With DFT-PBEsol, we obtain for BaO₈S₂Zn (space group P3̄) a total (electronic + ionic) dielectric constant of 9.2.
With DFT-PBEsol, we obtain for CFKO₃Sr (space group P6̄m2) ((0001) biaxial strain, ε = -1%) a total (electronic + ionic) dielectric constant of 11.0.
With DFT (r2SCAN), we obtain for CNORb (space group R3m) (at the lattice parameters of KNCO) a total (electronic + ionic) dielectric constant of 3.4.
Calculations on CaPtO3 (space group P63mc) with DFT-PBEsol yield a total (electronic + ionic) dielectric constant of 12.3.
With DFT-PBEsol, we obtain for CdCl₆InRb (space group P312) a total (electronic + ionic) dielectric constant of 6.5.
Calculations on CdPb₄S₅ (space group I4) with DFT-PBEsol (remark: doubtful) yield a total (electronic + ionic) dielectric constant of 86.9.
With DFT-PBEsol, we obtain for CaC2 (space group I4/mmm) (-2.4% biaxial strain in the (110) plane) a total (electronic + ionic) dielectric constant of 10.2.
Calculations on BrCl₂Cs₃ (space group P6̄m2) (+1.6% axial strain along [0001] at fixed cross-section) with DFT-PBEsol yield a total (electronic + ionic) dielectric constant of 6.1.
Calculations on Bi₄LiNb₃O₁₄ (space group C2/c) with DFT-PBEsol yield a total (electronic + ionic) dielectric constant of 89.5.
Calculations on CsMg₄P₂Sb (space group P4/mmm) with DFT-PBEsol (remark: doubtful) yield a total (electronic + ionic) dielectric constant of 15.0.
Calculations on CdCl₆CsIn (space group P312) with DFT-PBEsol yield a total (electronic + ionic) dielectric constant of 6.5.
Calculations on NaC9H7O7 (space group P-1) with r²SCAN+D3(BJ) yield a total (electronic + ionic) dielectric constant of 4.4.
With DFT-PBEsol, we obtain for Mg2ZnO3 (space group I4/mmm) (-1% biaxial strain in the (100) plane) a total (electronic + ionic) dielectric constant of 13.1.
With DFT-PBEsol, we obtain for dibarium trisilicate (space group P2₁) ((001) biaxial strain, ε = +0.75%) a total (electronic + ionic) dielectric constant of 9.6. As measured, unstrained Ba2Si3O8 (P21/c) has a static permittivity of 8.2 (polycrystal, 98.6% dense, Hakki-Coleman resonator).
With DFT-PBEsol, we obtain for rock salt rubidium fluoride (space group Fm3̄m) (under uniaxial strain of +2% in the [001] direction) a total (electronic + ionic) dielectric constant of 7.2. When unstrained RbF (NaCl structure, Fm-3m) is measured, the static permittivity is 6.5 (300 K, 500 Hz to 20 MHz).
With DFT-PBEsol, we obtain for BYNO (space group Fm3̄m) (remark: doubtful) a total (electronic + ionic) dielectric constant of 81.0. Experimentally, it has a static permittivity of 33 (at 1 MHz).
Calculations on NaCdI3 (space group R-3) with DFT-PBEsol yield a total (electronic + ionic) dielectric constant of 9.9.
Calculations on AlN₄Sc₂Y (space group Cm) with DFT-PBEsol (remark: doubtful) yield a total (electronic + ionic) dielectric constant of 45.6.
With DFT-PBEsol, we obtain for yttrium oxytelluride (space group I4/mmm) a total (electronic + ionic) dielectric constant of 22.4.
With DFT-PBEsol, we obtain for BaHITe (space group P6₃mc) a total (electronic + ionic) dielectric constant of 8.7.
Calculations on ordered Ge₀.₂₅Si₀.₇₅O₂ (space group P2/m) with DFT-PBEsol yield a total (electronic + ionic) dielectric constant of 11.4.
Calculations on CuAu-type In₀.₅Ga₀.₅P with DFT-PBEsol (remark: doubtful) yield a total (electronic + ionic) dielectric constant of 14.0.
With r²SCAN+D3(BJ), we obtain for CIN (space group Pmmn) a total (electronic + ionic) dielectric constant of 3.4.
With DFT-PBEsol, we obtain for ordered Na₀.₅Li₀.₅PbCl₃ (space group R3) a total (electronic + ionic) dielectric constant of 14.6.
With DFT-PBEsol, we obtain for cubic spinel Ge₂N₄Si ((001) biaxial strain, ε = -1.5%) a total (electronic + ionic) dielectric constant of 15.3.
Calculations on magnesium orthogermanate (space group C2/m) with DFT-PBEsol yield a total (electronic + ionic) dielectric constant of 20.4.
With DFT-PBEsol, we obtain for tetragonal O₃SnTi (space group P4mm) a total (electronic + ionic) dielectric constant of 66.9.
Calculations on CaH4O2Br2 (space group C2/m) with DFT-PBEsol yield a total (electronic + ionic) dielectric constant of 4.6.
Calculations on wurtzite magnesium sulphide (wurtzite input cell) with DFT-PBEsol yield a total (electronic + ionic) dielectric constant of 6.7. In experiments on MgS (rock salt, Fm-3m), the static permittivity is 11.
Calculations on CdGeK₂O₄ (space group I4̄) with DFT-PBEsol yield a total (electronic + ionic) dielectric constant of 12.7.
Calculations on AgF₆PtRb (space group P312) with DFT-PBEsol yield a total (electronic + ionic) dielectric constant of 5.8.
Calculations on scandia (space group Pbca) with DFT (r2SCAN) yield a total (electronic + ionic) dielectric constant of 21.3. Measurements on Sc2O3 (phase not stated) find a static permittivity of 14 (single crystal, 298 K, 50 Hz to 50 kHz).